Experimentally, unstrained LaF3 (P-3c1) has a volume of 13.69 Å³/atom (diffraction). We ran PET-OMat-S (machine-learned potential) on LaF3 (space group Pnma) (+0.5% uniaxial strain along [100]) and found that its volume is 14.6 Å³ per atom. We ran DFT (PBE) on Li6SbBi (space group R-3m) (-0.5% biaxial strain in the (0001) plane) and found that its volume is 18.3 Å³ per atom. When In2Sn (space group Fm-3m) is calculated with PET-OMat-S (machine-learned potential), the volume is 32.1 Å³ per atom. Experimentally, unstrained MgO (Fm-3m) has a volume of 9.33 Å³/atom (diffraction). When wurtzite MgO (space group P63mc) (+1% biaxial strain in the (10-10) plane) is calculated with DFT (PBE), the volume is 12.3 Å³ per atom. We ran PET-OMAD-S (machine-learned potential) on Al3AsSb2 (space group P3m1) (-2% biaxial strain in the (10-10) plane) and found that its volume is 26.3 Å³ per atom. We ran r²SCAN+rVV10 on ZrMo3N4 (space group P-3m1) and found that its volume is 10.4 Å³ per atom. When ordered Sn0.25Ge0.75Te (space group C2/m) (-1.2% uniaxial strain along [100]) is calculated with DFT-LDA, the volume is 26.6 Å³ per atom. When RhCuAl4 (space group I422) (+2.4% uniaxial strain along [001]) is calculated with PET-OMAD-S (machine-learned potential), the volume is 15.0 Å³ per atom.